Simulation summary

crystal, space group, case, method, remark, result, experimental value
MoSi4C5, P3m1, +1.6% uniaxial strain along [11-20], PET-OMAD-S (machine-learned potential), -, "strain energy 2.962 meV per atom; uniaxial stress (+ tensile, − compressive) 5.320 GPa", -
Zn2SnGeO6, R3, +0.75% biaxial strain in the (0001) plane, PBE, -, out-of-plane strain ε⊥ for the (0001) orientation -0.616 %, -
LaLuAl2O6, I-42m, -, PBE, -, calculated minimum direct energy gap 3.908 eV, -
C₃Si₇, R3m, -, PBEsol, -, DOS within ~0.2 eV of EF 0.241 states/eV per atom, -
Mn2Co3Pt3, P-4m2, -, RPBE, -, total magnetic moment per atom 1.55 μ_B/atom, -
TiSi, Cmmm, -4.5% biaxial strain in the (001) plane, PBEsol, -, calculated bandgap energy 0.00 eV, "unstrained TiSi (Pnma): band gap 0 eV (metallic, no gap)"
Ru₃Co₂Al₅, P2/m, -, revPBE, -, DOS within ~0.2 eV of EF 0.655 states/eV per atom, -
GeSi₂C₃, P3m1, -, PBE, doubtful: it includes the strain energy of another functional's geometry, formation energy per atom 0.56 eV/atom, -
SrCaTa₂O₆, I4̄2m, (110) plane strained biaxially by -1.5%, PBEsol, -, out-of-plane strain ε⊥ for the (110) orientation 0.691 %, -
GaAlAsBi, Pmm2, -, PET-OMAD-S (machine-learned potential), without LO-TO splitting, highest phonon wavenumber at q = 0 (without LO–TO splitting) 315 1/cm, -
MgZn₃Se₄, Pm, -, LDA, -, calculated minimum direct energy gap 1.324 eV, -
wurtzite AlP, -, -, HSE06, -, calculated minimum direct energy gap 3.171 eV, AlP (F-43m): smallest direct gap 3.62 eV (experimental value from Madelung's handbook)
D022 TiAl₃, -, "-2.4% [110] uniaxial strain, lateral dimensions fixed", WC, -, DOS within ~0.2 eV of EF 0.419 states/eV per atom; mean Fermi speed 4.745 10⁵ m/s, -
β-Si₃N₄, P6₃/m, -, r2SCAN, -, formation energy per atom -1.33 eV/atom, "formation enthalpy -828 kJ/mol, or -1.226 eV/atom (powder, 298.15 K, fluorine combustion calorimetry)"
Sc₂Y₃GaN₆, P4mm, -, SevenNet-0 (machine-learned potential), without LO-TO splitting, highest phonon wavenumber at q = 0 (without LO–TO splitting) 694 1/cm, -
Cd₂SSe, R3m, -, LDA, -, directional harmonic mean hole mass ⟨1/mh*⟩⁻¹ 0.171 m_0, -
Er₅Pr₃Ni₂Sn₂, F4̄3m, -, PBE, -, formation energy per atom -0.39 eV/atom, -
SnGeSi₄, P3m1, -, PBE, -, calculated bandgap energy 0.20 eV, -
PbSb, Fm-3m, -, WC, -, calculated bandgap energy 0.00 eV, "PbSb (phase not stated): band gap 0 eV (a metal, no gap)"
CrTiN₂, P4/mmm, -, PET-OMat-S (machine-learned potential), -, average volume per atom 9.2 Å3/atom, -
Zn6HgTe7, R3m, -, PET-OMAD-S (machine-learned potential), -, average volume per atom 28.9 Å3/atom, -
KAgO, I4/mmm, -, HSE06@PBE, -, calculated bandgap energy 2.97 eV, -
GaAlO₃, R3c, in the unit cell of InAlO₃, PBEsol, -, calculated minimum direct energy gap 2.751 eV, "GaAlO3 (alloy, R-3c): band gap 6.45 eV (film, XPS energy-loss onset)"
CuIn₂Al₃O₈, Cm, -, PBE, -, total magnetic moment per atom 0.01 μ_B/atom, -